Computed values

- HfTiTa2Se2Te6 [P1]: PET-OMat-S (machine-learned potential) (remark: doubtful: it includes the strain energy of another functional's geometry) formation energy per atom -0.65 eV atom⁻¹
- strontium copper oxide SrCu2O2 [I4_1/amd, tetragonal]: HSEsol computed band gap 3.22 eV; vs experiment: band gap = 3.3 eV (tetragonal, direct)
- Ca2 Cu1 O8 Si2 Sr1 [P-3m1, trigonal]: revTPSS volume per atom 12.1 Å^3/atom
- Co3Pt2Si5 [P4/mmm]: DFT (LDA) electronic density of states near the Fermi level (within about 0.2 eV) 0.646 states/eV per atom
- intermetallic Pd3Fe [P6_3/mmc, hexagonal]: EAM (force field) c44 39.34 GPa, ν (Hill average) 0.373, longitudinal sound velocity v_l (polycrystalline) 4.868 km s⁻¹, transverse acoustic velocity v_T in polycrystalline form 2.194 km s⁻¹, Debye temperature from elastic constants 304.8 K
- hafnium gallium sulfide Hf4GaS8 [F-43m, cubic]: DFT-r2SCAN electronic density of states near the Fermi level (within about 0.4 eV) 0.389 states/eV per atom, isotropic shear modulus μ (Hill approximation) 26.01 GPa, VRH-averaged elastic modulus E 66.33 GPa, c11 82.58 GPa, c12 32.50 GPa, c44 26.67 GPa
- CoC4N2H4Br2 [Cmmm]: SCAN+rVV10 formation energy per atom -0.24 eV atom⁻¹
- gallium aluminum oxide GaAlO3 [P2/m, monoclinic]: GAM electron effective mass 0.40 m₀
- titanium oxide Ti4O5 [I4/m, tetragonal], uniaxial [001] strain of +2%: HSE12s electronic density of states near the Fermi level (within about 0.2 eV) 0.182 states/eV per atom, strain energy per atom 5.519 meV/atom, tension-positive uniaxial stress 8.964 GPa
- Fe4IrNiSi2 [P-4m2]: PET-OMat-S (machine-learned potential) (remark: without LO-TO splitting) highest Γ-point phonon frequency 328 cm^-1
- intermetallic TaNi3 [P6_3/mmc, hexagonal]: DFT-HSE06 volume per atom 11.9 Å^3/atom; vs experiment: TaNi3 (Pmmn): volume = 12.34 Å³/atom (diffraction)
- intermetallic FeCo2Rh [C2/m, monoclinic]: PET-OMat-S (machine-learned potential) bulk modulus 102 GPa
- iron aluminum silicide Fe4AlSi3 [P4/mmm, tetragonal], under biaxial strain of -1.6% in the (100) plane: DFT-r2SCAN R(589 nm) 45.22 %, RI at 589 nm 3.955, k (589 nm) 2.080, RI at 193 nm 3.196, k (193 nm) 1.774
- cobalt tungsten silicide Co2WSi3 [P-4m2, tetragonal]: DFT-PBEsol c44 97.10 GPa, ν (Hill average) 0.286, longitudinal sound velocity v_l (polycrystalline) 6.702 km s⁻¹, transverse acoustic velocity v_T in polycrystalline form 3.671 km s⁻¹, Debye temperature from elastic constants 513.9 K
- Ca1 Fe1 O6 Sb2 [R3, rhombohedral]: vdW-DF-C09 formation energy per atom -1.72 eV atom⁻¹
- lead bismuth indium sulfide Pb2BiInS5 [Cmc2_1, orthorhombic]: PET-OMat-S (machine-learned potential) (remark: doubtful: it relaxed to a cell whose proportions differ from the given one's by over 8%; without LO-TO splitting) highest Γ-point phonon frequency 330 cm^-1
- HfPtSe2Te2 [P3m1]: TM (remark: doubtful: it includes the strain energy of another functional's geometry) formation energy per atom -0.72 eV atom⁻¹
- Au7Ag2In2 [Immm]: MACE-MPA-0 (machine-learned potential) (remark: without LO-TO splitting) highest Γ-point phonon frequency 135 cm^-1
- intermetallic BaZnGa2Al [I-4m2, tetragonal]: PET-MAD-S 1.6 (machine-learned potential) (remark: without LO-TO splitting) highest Γ-point phonon frequency 255 cm^-1
- intermetallic MoPt4 [I4/m, tetragonal], under biaxial strain of -1.2% in the (001) plane: PET-MAD-S 1.6 (machine-learned potential) strain energy per atom 4.571 meV/atom, average in-plane normal stress (+ tensile, − compressive) -4.044 GPa
- Bi1 O6 Pb1 Sb1 Sr1 [F-43m, cubic]: HLE17 direction-averaged hole mass m_h (harmonic mean) 0.781 m₀
- Br1 Cl1 Ga2 O6 [R3m, rhombohedral]: DFT-r2SCAN volume per atom 16.8 Å^3/atom
- intermetallic Fe2Co5Ni [I4/mmm, tetragonal]: PET-OMat-S (machine-learned potential) volume per atom 11.0 Å^3/atom
- C2 Hg1 N2 [I-42d, tetragonal], pressurized to 6 GPa: HSE06+D3 volumetric change -22.45 %